DFT results

CuAgIrBr6 (copper silver iridium bromide) (R3, No. 146), +2.4% isotropic strain within the (0001) plane
functional: optPBE-vdW
density of states within about 0.2 eV of the Fermi level: 0.918 states/eV per atom

intermetallic Pt3NiZn (Cmcm, No. 63), ferromagnetically ordered
functional: DFT-r2SCAN
volume: 14.0 Å³/atom

Ba3In2O6 (I4/mmm), -0.8% biaxial strain in the (001) plane
functional: SCAN0
remark: doubtful
reflectance at 589 nm: 10.16 %

Ba2N (barium nitride) (R-3m, No. 166)
functional: HSE06+D3(BJ)
volume: 33.0 Å³/atom
measured: volume = 35.03 Å³/atom (293 K, diffraction)

Y2ZnSnO6 (yttrium zinc tin oxide) (C2/m, No. 12), with the lattice vectors of Y2ZnPtO6
functional: DFT-r2SCAN
remark: doubtful
hole mass (harmonic mean over directions): 0.954 m_e

wurtzite-stannite Cu2ZnGeSe4, -1.6% isotropic strain within the (100) plane
functional: DFT-HSE06
calculated band gap: 1.03 eV
measured: unstrained Cu2ZnGeSe4 (tetragonal): band gap = 1.63 eV

C13H10N4Te5 (C2, No. 5), -1.5% isotropic strain within the (010) plane
functional: rVV10
volume: 14.6 Å³/atom

hexagonal FeGe
functional: DFT-PBEsol
calculated band gap: 0.00 eV
measured: band gap = 0 eV (hexagonal kagome (CoSn type), metallic, no gap)

ordered Sr0.5Ca0.5LaAgSe3 (Pm, No. 6)
functional: DFT-HSE06
calculated band gap: 1.95 eV

AlB2N2Sb (P3m1, No. 156)
functional: DFT-PBEsol
density of states within about 0.2 eV of the Fermi level: 0.179 states/eV per atom

intermetallic IrRh2CoAl4 (R-3m, No. 166)
functional: DFT-r2SCAN
lattice constant a: 4.170 Å
lattice constant c: 20.45 Å
density: 9.135 g/cm³
mean distance to the nearest neighbour: 2.508 Å

ordered NaSi0.75Ge0.25 (Pmm2, No. 25), +0.5% isotropic strain within the (010) plane
functional: PET-OMAD-S (machine-learned potential)
energy relative to the unstrained cell: 0.293 meV/atom
mean in-plane stress, positive in tension: 0.398 GPa

C16H22O8 (P-1, No. 2), at p = 2 GPa
functional: r2SCAN+D3(BJ)
volume: 8.1 Å³/atom
measured: C16H22O8 (P-1) at ambient pressure: volume = 9.77 Å³/atom (293 K, diffraction)

Au6In2Ge (gold indium germanide) (C2/m, No. 12)
functional: DFT-PBEsol
energy of formation: -0.07 eV/atom

Ti6Sn2As (titanium tin arsenide) (P-62m, No. 189)
functional: HSEsol
volume: 17.2 Å³/atom

intermetallic AlV4Mo5 (P4/mmm, No. 123), with the lattice vectors of AlNb4Mo5
functional: DFT (LDA)
calculated band gap: 0.00 eV